Simulation summary

HSE06@PBE predicts that orthorhombic Sb2Se3 has a theoretical lowest direct band-gap energy E_dir of 1.292 eV. Measurements on it find a smallest direct gap of 1.17 eV (orthorhombic, 298 K). HSE06@PBE gives an α-cristobalite-like CO2(100) slab (6.1 Å film) a theoretical lowest direct band-gap energy E_dir of 7.226 eV. PBE predicts that a ferroelectric LiNbO3(11-20) slab (#161) (5.1 Å film) has a theoretical lowest direct band-gap energy E_dir of 3.624 eV. Measurements on bulk LiNbO3 (R3c) find a smallest direct gap of 4.3 eV (single crystal, 298 K, direct transition). PBE+D3 predicts that Ga4AlSb5 (R3m) has a theoretical lowest direct band-gap energy E_dir of 0.308 eV. Experiment gives Al0.2Ga0.8Sb (alloy, F-43m) a band gap of 0.94 eV (300 K, cast ingot, p-type 8.6e17 to 2.8e18 cm-3, optical). PBE0+D3(BJ)-ATM predicts that a (110) film of CsCl (about 14 Å thick, with I for the outermost Cl) has a theoretical lowest direct band-gap energy E_dir of 5.054 eV. HSE06 predicts that a trigonal Cd2HgSeTe2(11-20) slab (#156) (9.0 Å film) has a theoretical lowest direct band-gap energy E_dir of 1.758 eV. HSE06 predicts that a rhombohedral LiSbO3(11-20) slab (#148) (5.2 Å film) has a theoretical lowest direct band-gap energy E_dir of 3.648 eV. PBEsol gives hexagonal GeC (#187) a theoretical lowest direct band-gap energy E_dir of 1.508 eV. PBE predicts that a rhombohedral ordered PbSe0.5Te0.5(11-20) slab (#166) (9.0 Å film) has a theoretical lowest direct band-gap energy E_dir of 1.066 eV. When bulk PbSe0.5Te0.5 (alloy, Fm-3m) is measured, the band gap is 0.3 eV (300 K, optical gap). SCAN predicts that the (001) facet of periclase (MgO) (17.0 Å film) has a theoretical lowest direct band-gap energy E_dir of 4.223 eV. In experiments on bulk MgO (magnesia, Fm-3m), the band gap is 7.8 eV. HSE06@PBE gives a monoclinic Nb2CO2Se(100) slab (#4) (16.3 Å film) a theoretical lowest direct band-gap energy E_dir of 1.611 eV. PBE gives a monoclinic ordered Cs0.5Rb0.5LuSe2(010) slab (#12) (4.2 Å film) a theoretical lowest direct band-gap energy E_dir of 2.487 eV. HSE06 predicts that a cubic Cs2GeCl6(111) slab (#225) (11.8 Å film) has a theoretical lowest direct band-gap energy E_dir of 3.703 eV. r2SCAN gives a half-Heusler ScNiSb(110) slab (#216) (10.7 Å film) (remark: doubtful: the gap is so narrow that the bands may be crossed or inverted) a theoretical lowest direct band-gap energy E_dir of 0.117 eV. HSE06 gives a rhombohedral ordered SnSe0.5Te0.5(11-20) slab (#166) (4.3 Å film) a theoretical lowest direct band-gap energy E_dir of 1.586 eV. PBEsol gives an orthorhombic LuAgSe2(001) slab (#19) (20.1 Å film) a theoretical lowest direct band-gap energy E_dir of 1.000 eV. HSE06@PBE predicts that an atomically thin sheet of monoclinic HfSn2S5Se (#8) (2 layers) has a theoretical lowest direct band-gap energy E_dir of 1.783 eV. HSE06@PBE predicts that the (010) surface of monoclinic ZrO2 (P21/c) (13.1 Å film) has a theoretical lowest direct band-gap energy E_dir of 3.498 eV. In experiments on bulk ZrO2 (monoclinic, P21/c), the smallest direct gap is 5.3 eV (electron energy loss spectroscopy). GLLB-SC predicts that a zincblende AlSb(110) slab (6.6 Å film) has a theoretical lowest direct band-gap energy E_dir of 1.008 eV. As measured, bulk AlSb (zincblende, F-43m) has a smallest direct gap of 2.2 eV (300 K). HSEsol predicts that a tetragonal ordered Hf0.5Ti0.5O2(001) slab (#113) (18.5 Å film) has a theoretical lowest direct band-gap energy E_dir of 4.034 eV. HSE06 predicts that a trigonal SnGe2SeTe2(11-20) slab (#156) (8.5 Å film) has a theoretical lowest direct band-gap energy E_dir of 1.229 eV. r²SCAN+D3(BJ) predicts that a sheet of Sb2S3 (R-3m) (1 layer) has a theoretical lowest direct band-gap energy E_dir of 1.143 eV. In experiments on bulk Sb2S3 (Pnma), the smallest direct gap is 1.72 eV (single crystal, optical absorption). PBE0@PBE gives vacancy-ordered double perovskite Cs2PtBr6 (#225) a theoretical lowest direct band-gap energy E_dir of 3.082 eV. Experimentally, Cs2PtBr6 (Fm-3m) has an optical gap of 1.88 eV (powder). revPBE+D3 predicts that an atomically thin sheet of monoclinic InAlS3 (#8) (2 layers) has a theoretical lowest direct band-gap energy E_dir of 1.822 eV.